DFT results

Q: What does r²SCAN+rVV10 give for WMo3S3Te5 (Cm, monoclinic) (under +2.4% shear between [010] and [001])?
A: The conduction-band effective mass is 0.62 m_e.

Q: What does Stillinger-Weber (force field) give for HgZnSe2 (P3m1, trigonal) (under +3% shear between [11-20] and [1-100]) (remark: without LO-TO splitting)?
A: The highest phonon wavenumber at q = 0 (without LO–TO splitting) is 318 cm^-1.

Q: What does PBEsol give for La2NiAlO6 (P4/mmm, tetragonal)?
A: The volume per atom is 10.8 A^3/atom.

Task: estimate the r²SCAN+rVV10 result for hexagonal lithium zinc antimonide (at a pressure of 6 GPa).
Answer: hole effective mass (harmonic mean over directions) 0.181 m_e

Q: What does PBEsol give for SiSn (I-4m2, tetragonal)?
A: The a is 5.300 Å, the c lattice constant is 2.992 Å, the crystallographic density D_x is 5.800 g/cm³ and the nearest-neighbor distance averaged over all atoms is 2.754 Å.

Task: estimate the PET-OMAD-S (machine-learned potential) result for HfTi2V3N6 (C2/m).
Answer: Hill shear modulus 145.8 GPa, E_Hill 371.9 GPa, Voigt-Reuss-Hill Poisson ratio ν_VRH 0.275, longitudinal sound speed in the polycrystalline material 7.837 km/s, transverse acoustic velocity v_T in polycrystalline form 4.363 km/s and Debye characteristic temperature from elastic data 689.4 K

Q: What does WC give for a sheet of Bi2S3?
A: The VBM depth below vacuum is 6.39 eV.

Q: What does MACE-MPA-0 (machine-learned potential) give for BaSrTi2O6 (Cm) (-1.5% biaxial strain in the (001) plane)?
A: The strain energy per atom is 2.271 meV atom⁻¹ and the direction-averaged in-plane stress σ_ip (positive for tension) is -1.950 GPa.

Q: What does MACE-MPA-0 (machine-learned potential) give for KLaHf2O6 (Pmm2, orthorhombic) (remark: without LO-TO splitting)?
A: The highest phonon wavenumber at q = 0 (without LO–TO splitting) is 761 cm^-1.

Q: What does LAK give for AgCu2Sn (Pmm2, orthorhombic) (remark: doubtful)?
A: The average DOS within approximately ±0.2 eV of the Fermi level is 0.262 states/eV per atom.

Q: What does r2SCAN give for anatase TiO2 (I41/amd) (remark: doubtful: it includes the strain energy of another functional's geometry)?
A: The enthalpy of formation is -3.30 eV per atom.
As measured, it has a formation enthalpy of -939.7 kJ/mol (anatase, 298 K).

Task: estimate the PBE result for ZrTi3Mo4Si8 (C2, monoclinic).
Answer: theoretical band gap 0.00 eV

Q: What does PBE give for cubic CaMoO3 (at a pressure of 6 GPa)?
A: The volume per atom is 12.0 A^3/atom.
When CaMoO3 (Pnma) at ambient pressure is measured, the volume is 11.84 Å³/atom (diffraction).

Task: estimate the vdW-DF-cx result for AuAlNBr (R3m, rhombohedral).
Answer: volume per atom 20.0 A^3/atom

Task: estimate the vdW-DF-cx result for Hf2ZrSiO8 (I-4m2, tetragonal) (+1.5% (001) biaxial strain).
Answer: hole effective mass (harmonic mean over directions) 4.279 m_e

Q: What does RPBE give for Ga3AlN4 (P-43m, cubic)?
A: The volume per atom is 12.0 A^3/atom.

Q: What does r²SCAN+D3(BJ) give for SnSSe (Cm) (-1% biaxial strain in the (001) plane)?
A: The maximum first-shell S–neighbour separation r_max is 2.610 Å and the relative change in the (001) interplanar spacing is 0.649 %.

Q: What does PBEsol give for CoAgGe2 (Pmn21, orthorhombic)?
A: The average DOS within approximately ±0.2 eV of the Fermi level is 0.408 states/eV per atom.

Task: estimate the LDA result for α-titanium nitride bromide (Pmmn, orthorhombic) (+1.5% biaxial strain in (001), no Poisson relaxation).
Answer: lowest ω_opt(Γ) (< 0 if imaginary) 72.39 cm^-1

Q: What does PBEsol give for Si3Ge3N8 (R3, rhombohedral) (+4.5% [0001] uniaxial strain)?
A: The conduction-band effective mass is 0.31 m_e.

Q: What does HSEsol give for Ge2V2Te5 (P-3m1, trigonal) (P-3m1 site ordering, fraction of unlike pairs = 0%)?
A: The theoretical band gap is 0.00 eV.

Task: estimate the rev-vdW-DF2 result for SnSTe (P-6m2).
Answer: average DOS within approximately ±0.2 eV of the Fermi level 0.430 states/eV per atom

Task: estimate the MACE-MPA-0 (machine-learned potential) result for InSnTe2 (P4/mmm) (-0.5% biaxial strain in the (001) plane).
Answer: lowest ω_opt(Γ) (< 0 if imaginary) 29.39 cm^-1

Task: estimate the HSE03 result for arsenious oxide (Pccn, orthorhombic).
Answer: theoretical band gap 3.77 eV
When As2O3 (phase not stated) is measured, the band gap is 4.0 eV.

Q: What does AM05 give for SnSi3 (R3m, rhombohedral) (+1% [11-20] uniaxial strain) (remark: without LO-TO splitting)?
A: The highest phonon wavenumber at q = 0 (without LO–TO splitting) is 469 cm^-1.

Task: estimate the LDA result for VAsCl (P3m1, trigonal) (+3% (0001) biaxial strain).
Answer: average DOS within approximately ±0.2 eV of the Fermi level 0.736 states/eV per atom and largest single-site spin moment (m_max) 0.002 μB

Q: What does r2SCAN give for GeBi2SeTe3 (Imm2, orthorhombic)?
A: The enthalpy of formation is -0.10 eV per atom.

Q: What does MACE-MPA-0 (machine-learned potential) give for W3Re7 (P3m1, trigonal) (remark: without LO-TO splitting)?
A: The highest phonon wavenumber at q = 0 (without LO–TO splitting) is 157 cm^-1.

Q: What does GLLB-SC give for Ba2TiSnO6 (Amm2, orthorhombic) (+2% strain along [001], no Poisson relaxation)?
A: The theoretical band gap is 4.19 eV.

Q: What does LDA give for cubic antiperovskite Na3OI (+2.4% biaxial strain in (001), no Poisson relaxation)?
A: The strain energy per atom is 5.984 meV atom⁻¹ and the direction-averaged in-plane stress σ_ip (positive for tension) is 1.943 GPa.

Q: What does r2SCAN give for HfV3S4O4 (Cmmm, orthorhombic) (lattice parameters set to HfW3S4O4 values)?
A: The average DOS within approximately ±0.4 eV of the Fermi level is 0.476 states/eV per atom, the spin polarisation in the vicinity of the Fermi level is 84.84 % and the largest single-site spin moment (m_max) is 1.359 μB.

Task: estimate the PBEsol result for Na3CaBiSe4 (P-43m, cubic).
Answer: enthalpy of formation -0.81 eV per atom